First-principles data

We ran r²SCAN on U3Cu4P4N2 (space group I4/mmm) (remark: the magnetic order is undecided) and found that its magnetization M is 0.36 Bohr magnetons per atom.

When LiHgAs (space group P6_3mc) is calculated with r²SCAN, the calculated band gap is 0.06 eV.

When CsCoO2 (space group Pna2_1) (transition: Néel) is calculated with r2SCAN+U fit to orders, Monte Carlo, the Néel temperature from energy mapping is 682 K. Experiment gives CsCoO2 (Cmce) a Néel temperature of 423.7 K (by muon-spin relaxation).

We ran vdW-DF3-opt2 on Sr2PbCdCl8 (space group R-3m) and found that its calculated smallest direct band-gap energy E_g,dir is 2.75 eV.